In experiments on unstrained In2Ge2O7 (C2/m), the volume is 12.54 Å³/atom (diffraction).
Task: estimate the PBEsol result for thortveitite-type indium digermanate (ε_[010] = +2%, uniaxial).
Answer: mean atomic volume 13.1 Å3/atom

Q: What does PBEsol give for In6PAs3Sb2 (Cm)?
A: The mean atomic volume is 24.4 Å3/atom.

Task: estimate the PBE result for CrCuPb2Bi (P42/mnm).
Answer: mean atomic volume 25.1 Å3/atom

Q: What does SevenNet-l3i5 (machine-learned potential) give for CoCuGaSb (Pmc21)?
A: The mean atomic volume is 15.8 Å3/atom.

Q: What does PBEsol give for PdPtTe2 (Pmmm) (ε_[001] = -1.5%, uniaxial)?
A: The mean atomic volume is 26.7 Å3/atom.

Experiment gives unstrained ZnS (10-layer polytype, P63mc) a volume of 19.76 Å³/atom (diffraction).
Q: What does PET-MAD-S 1.6 (machine-learned potential) give for 10H-ZnS (P63mc) (-1.6% biaxial strain in the (10-10) plane)?
A: The mean atomic volume is 19.2 Å3/atom.

Q: What does PBE+D3(BJ) give for WSSe (P-3m1)?
A: The mean atomic volume is 18.6 Å3/atom.

Q: What does r²SCAN give for ordered In0.5Al0.5P (P-4m2)?
A: The mean atomic volume is 23.0 Å3/atom.